Computed values

formula  symmetry  functional  volume per atom [Å³ per atom]  experiment
bixbyite In2O3  Ia-3  r²SCAN+rVV10  13  volume 12.94 Å³/atom (diffraction)
orthorhombic BiLaO₂I₂  Pmma, No. 51  optB86b-vdW  25  -
cubic ordered Ga₀.₇₅Al₀.₂₅P  P4̄3m, No. 215  r²SCAN+rVV10  20  -
monoclinic AuPd₃Mg₂  P2₁/m, No. 11  DFT (r2SCAN)  16  -